First-principles data

## double perovskite NaLa2TaO6
HSE06@PBE results
theoretical electronic band gap: 6.18 eV

## MgZnO2 (space group P-6m2), +1.6% uniaxial strain along [0001]
HSE06@PBE results
theoretical lowest direct bandgap: 3.801 eV
experiment: MgZnO2 (alloy, P63mc): band gap 4.5 eV (film)

## tetragonal VHfZrNbO8 (space group I-4, No. 82), at 1.5 GPa
AM05 results
maximum local spin moment: 1.418 μB

## orthorhombic Zr3Ag3Hg2 (space group Pmm2, No. 25)
PBE results
remark: doubtful: it includes the strain energy of another functional's geometry
ΔH_f: 0.03 eV/atom

## tetragonal niobium phosphide (space group I41md, No. 109)
PET-OMAD-S (machine-learned potential) results
C44: 89.39 GPa
ν_VRH: 0.278
isotropic aggregate V_P: 6.733 km/s
transverse acoustic velocity v_T in polycrystalline form: 3.735 km/s
elastic Debye temperature θ_D: 496.0 K
experiment: C44 109 GPa (tetragonal non-centrosymmetric, single crystal, 77 K, ultrasound pulse-echo)

## LiSrZrNbO6 (space group F-43m)
PBEsol results
mean atomic volume: 13.1 Å^3/atom

## trigonal ordered GaTe0.125Se0.875 (space group P3m1, No. 156), +1.5% [11-20] uniaxial strain, lateral dimensions fixed
HSE06@PBE results
theoretical lowest direct bandgap: 1.099 eV

## NiO, sheet, -1% biaxial strain in its plane
PET-OMat-S (machine-learned potential) results
remark: without LO-TO splitting
ω_max(Γ): 553 cm⁻¹

## rhombohedral Hg2SbCl (space group R3m, No. 160)
MACE-MPA-0 (machine-learned potential) results
lowest optical phonon frequency at Γ (imaginary shown as negative): -36.02 cm⁻¹

## HgCd3S3Se (space group P3m1)
HSE06 results
theoretical electronic band gap: 1.27 eV

## rock-salt scandium monosulfide, +1.5% (111) biaxial strain
PBE results
N(E) within ~0.2 eV of E_F: 0.549 states/eV per atom
mean Fermi velocity ⟨v_F⟩: 6.950 10⁵ m/s
elastic strain energy: 3.099 meV/atom
half-trace of the in-plane stress tensor (compression negative): 2.010 GPa

## BaTe2 (space group I4/mcm), +1% biaxial strain in the (001) plane
r2SCAN results
directionally averaged hole effective mass (harmonic mean): 0.422 m_e
elastic strain energy: 1.464 meV/atom
half-trace of the in-plane stress tensor (compression negative): 0.634 GPa

## SnPtS4, two-dimensional crystal
BLYP results
electron band mass: 0.57 m_e

## orthorhombic Co3Ag (space group Pmmm, No. 47), constrained to the Co3Pd lattice
PBEsol results
theoretical electronic band gap: 0.00 eV

## 2H-aluminum nitride
PBEsol results
theoretical electronic band gap: 4.06 eV
experiment: band gap 6.2 eV (wurtzite, 298 K)

## orthorhombic AgCo (space group Pmmn, No. 59), constrained to the AgAl lattice
PBE results
net spin moment: 0.92 μB per atom

## orthorhombic PbSiGe2 (space group Pmm2, No. 25), +1.6% [100] uniaxial strain, lateral dimensions fixed
PBEsol results
average nearest-neighbour interatomic distance: 2.532 angstrom
distance from silicon to the closest atom in its first coordination shell: 2.484 angstrom
maximum first-shell Si–neighbour separation r_max: 2.646 angstrom

## rhombohedral ZnGePAs (space group R3m, No. 160), +2% (0001) biaxial strain
LDA results
mean atomic volume: 21.3 Å^3/atom

## cubic Na3CaYSe4 (space group P-43m, No. 215)
PBE results
theoretical electronic band gap: 2.48 eV

## 21R-silicon carbide (space group R3m, No. 160), shear strain of +4.5% between the [0001] and [1-100] directions
GFN1-xTB (tight binding) results
theoretical lowest direct bandgap: 2.873 eV
experiment: unstrained SiC (cubic, F-43m): smallest direct gap 6.0 eV (300 K)

## Mn2FeNi (space group P4/mmm)
MEAM (force field) results
mean atomic volume: 11.9 Å^3/atom

## monoclinic ordered InP0.25As0.5Sb0.25 (space group Cm, No. 8)
PBEsol results
a-axis length: 14.41 angstrom
cell parameter along the b axis: 4.341 angstrom
c-axis lattice parameter: 7.528 angstrom
mass per unit volume: 5.457 g/cm^3
average nearest-neighbour interatomic distance: 2.612 angstrom
lattice parameter β (conventional cell): 100.0 deg

## ζ-niobium pentoxide, uniaxial strain ε = +0.8% along [010]
PBEsol results
maximum first-shell O–neighbour separation r_max: 2.199 angstrom
mean lateral strain ε_lat: -0.207 %

## L12 PaIr3, +2.4% (001) biaxial strain
PBEsol results
lowest optical phonon frequency at Γ (imaginary shown as negative): 116.6 cm⁻¹